Calculated properties

DFT (PBEsol) run on Ti₇NiSi₈ (space group Cm), neutral silicon vacancy (site 6 of 6), supercell of 32 atoms finished: theoretical HOMO-LUMO gap = 0.000 eV
DFT (LDA) run on C49 zirconium disilicide(001), film thickness 3.7 Å finished: electronic density of states near the Fermi level (within about 0.2 eV) = 0.577 states/eV per atom
DFT (r2SCAN) run on dicalcium lead tetraoxide (Ca₂PbO₄) (space group Pbam) finished: lattice parameter a = 5.853 Å, b-axis length = 9.790 Å, unit-cell parameter c = 3.398 Å, ρ = 5.993 g/cm^3, mean NN distance = 2.227 Å, minimum distance between any two atoms = 2.129 Å; vs observed: a = 5.832, b = 9.766, c = 3.375 Å (diffraction, on the paper's own axes)
BLYP run on chromic fluoride (CrF₃) (space group R-3c), neutral interstitial hydrogen, 32-atom host supercell, Cr-rich regime (remark: doubtful: it includes the strain energy of another functional's geometry) finished: defect formation energy = 1.37 eV